First-principles data

Within DFT (PBE), CoZrF₆ in Fm-3m, no. 225 (on the lattice of CrZrF6) is found to have a density of states within about 0.2 eV of the Fermi energy of 0.918 states/eV per atom, a spin polarisation in the vicinity of the Fermi level of -100 % and a maximum local spin moment of 2.725 Bohr magnetons.
A sheet of AlIn4GaTe3Se3 (+1.5% biaxial strain in its plane) was studied in DFT (r2SCAN) (remark: doubtful), where its E_vac − E_VBM equals 5.64 eV.
Ni₄InGaSn₂ in Pmmm, no. 47 was studied in DFT (PBEsol), where its formation energy per atom equals -0.18 eV per atom.
ScIn₃B₃ in R3m, no. 160 (+4.5% biaxial strain in the (0001) plane) was studied in DFT (r2SCAN), where its computed band gap E_g equals 0.00 eV.
Within hybrid DFT (HSE06), W₃MoSe₈ in P-6m2, no. 187 is found to have a computed min. direct gap of 1.550 eV.
CaB₆ in Pm-3m, no. 221 was studied in DFT (LDA), where its computed band gap E_g equals 0.00 eV. In experiments on CaB6 (Pm-3m), the band gap is 1.15 eV (cubic hexaboride, single crystal, ARPES combined with RIXS and x-ray absorption).
TaAl₅ in P6₃22, no. 182 was studied in PET-OMat-S (machine-learned potential), where its atomic volume equals 16.3 Å^3/atom.
Within revPBE+D3(BJ), Ba₂Ag₂CSe in P-6m2, no. 187 (remark: doubtful) is found to have a density of states within about 0.2 eV of the Fermi energy of 0.101 states/eV per atom.
Within DFT (r2SCAN), B2 VRu in Pm-3m, no. 221 is found to have a net magnetization of 0.40 μB per atom.
Within DFT (PBE), SiIn in Pm-3m, no. 221 is found to have a crystallographic density D_x of 5.567 g cm⁻³, a ⟨d_NN⟩ of 3.025 angstrom, an a of 3.493 angstrom and a min. NN distance for In of 3.025 angstrom.
Cd2ZnSeTe2 in Imm2 (+2.25% shear strain between [010] and [001]) was studied in DFT (LDA), where its ⟨d_NN⟩ equals 2.612 angstrom, its shortest Cd–neighbor distance in the first coordination shell equals 2.622 angstrom and its largest Cd–ligand distance in the first coordination shell equals 2.753 angstrom.
Sr3Hf2NbO9 in P4/mmm was studied in DFT (r2SCAN), where its atomic volume equals 13.6 Å^3/atom.
ZnO in P4₂/mnm, no. 136 was studied in HSE06@PBE, where its computed band gap E_g equals 2.50 eV. Measurements on ZnO (wurtzite, P63mc) find a band gap of 3.4 eV (300 K).
Within MACE-MPA-0 (machine-learned potential), YTiO₃ in Pm-3m, no. 221 (remark: without LO-TO splitting) is found to have a top zone-centre optical mode of 652 1/cm. Experiment gives YTiO3 (Pnma) a highest zone-centre phonon of 650 cm⁻¹ (single crystal, 80 K, polarized Raman scattering).
Within PET-MAD-S 1.6 (machine-learned potential), InS in Pm-3m is found to have an atomic volume of 20.6 Å^3/atom. In experiments on InS (Pnnm), the volume is 23.29 Å³/atom (diffraction).
Within rev-vdW-DF2, GeSi₃C₃Sn in P3m1, no. 156 is found to have an a of 3.218 angstrom, a lattice constant c of 25.40 angstrom, a crystallographic density D_x of 4.544 g cm⁻³ and a ⟨d_NN⟩ of 2.002 angstrom.
TiBiFe₂O₆ in C2/m, no. 12 was studied in DFT (r2SCAN) (remark: not the ground state), where its density of states within about 0.2 eV of the Fermi energy equals 0.185 states/eV per atom, its spin polarisation in the vicinity of the Fermi level equals -53.36 % and its maximum local spin moment equals 2.417 Bohr magnetons.
willemite-II Si3N4 in I-43d (-1.5% uniaxial strain along [111]) was studied in GFN1-xTB (tight binding) (remark: doubtful), where its hole effective mass m_h* harmonically averaged over directions equals 2.280 m_0.
Pb₂ScSbO₆ in Amm2, no. 38 was studied in HSEsol, where its computed min. direct gap equals 2.284 eV.
Within DFT (r2SCAN), HfNbSi2O8 in P2 is found to have an avg. NN distance at the Nb site (6 neighbors) of 2.030 angstrom.
FeCoMn₂ in F-43m, no. 216 (+2% biaxial strain in the (111) plane, other dimensions held) was studied in DFT (PBE), where its ⟨d_NN⟩ equals 2.452 angstrom, its shortest Mn–neighbor distance in the first coordination shell equals 2.450 angstrom and its largest Mn–ligand distance in the first coordination shell equals 2.502 angstrom.
Within DFT (PBE), TaVN₂ in P-6, no. 174 (+1.5% uniaxial strain along [1-100], other dimensions held) is found to have a ⟨d_NN⟩ of 2.025 angstrom, a shortest V–neighbor distance in the first coordination shell of 1.934 angstrom and a largest V–ligand distance in the first coordination shell of 2.107 angstrom.
AlSb2BiTe5 in P3m1 was studied in SevenNet-0 (machine-learned potential) (remark: doubtful: it includes the strain energy of another functional's geometry), where its formation energy per atom equals -0.17 eV per atom.
NaLuTi₂O₆ in Amm2, no. 38 was studied in DFT (PBE), where its a equals 7.705 angstrom, its b equals 5.445 angstrom, its lattice constant c equals 5.653 angstrom, its crystallographic density D_x equals 5.457 g cm⁻³, its ⟨d_NN⟩ equals 1.961 angstrom and its shortest Na–neighbor distance in the first coordination shell equals 2.465 angstrom.
Within PET-OMat-S (machine-learned potential), Cd₃S₂Se in P-3m1, no. 164 is found to have a G_Hill of 32.32 GPa, an E_VRH of 83.47 GPa, an elastic stiffness coefficient c11 of 109.0 GPa, an elastic stiffness coefficient c12 of 45.76 GPa, an elastic stiffness coefficient c13 of 45.44 GPa and an elastic stiffness coefficient c33 of 108.3 GPa.
K2Au2GeSe4 in Fddd (on the lattice of K2Ag2GeSe4) was studied in DFT (r2SCAN), where its computed min. direct gap equals 1.297 eV.
Within r²SCAN+rVV10, Sn₂Ge₃Si₃ in Cm, no. 8 (-0.8% uniaxial strain along [001]) is found to have a strain energy of 0.386 meV atom⁻¹ and a uniaxial stress σ (positive in tension) of -0.720 GPa.
Within GFN1-xTB (tight binding), W₃MoS₃Se₅ in P3m1, no. 156 (-3% uniaxial strain along [11-20]) is found to have a computed min. direct gap of 1.005 eV.
Within DFT (LDA), fluorite-type CoSi₂ in Fm-3m, no. 225 (+1.6% biaxial strain in the (110) plane, other dimensions held) is found to have a computed band gap E_g of 0.00 eV.
Within PET-OMat-S (machine-learned potential), Ag₅CuSn₂ in Pmm2, no. 25 is found to have a G_Hill of 12.12 GPa, an E_VRH of 34.46 GPa, a Poisson's ratio from the Hill-averaged bulk and shear moduli of 0.422, a polycrystalline P-wave velocity of 3.107 km/s, a transverse sound velocity v_t of the polycrystalline aggregate of 1.139 km/s and a Debye temperature from elastic constants of 145.1 K.
LiAlTi₂O₆ in Pmm2, no. 25 (at 9 GPa) was studied in DFT (PBE), where its atomic volume equals 10.5 Å^3/atom.
GaAlSb₂ in Cm, no. 8 was studied in DFT (LDA), where its crystallographic density D_x equals 5.035 g cm⁻³, its ⟨d_NN⟩ equals 2.624 angstrom, its a equals 22.25 angstrom, its b equals 4.286 angstrom, its lattice constant c equals 7.060 angstrom and its lattice parameter β (conventional cell) equals 90.00 degrees.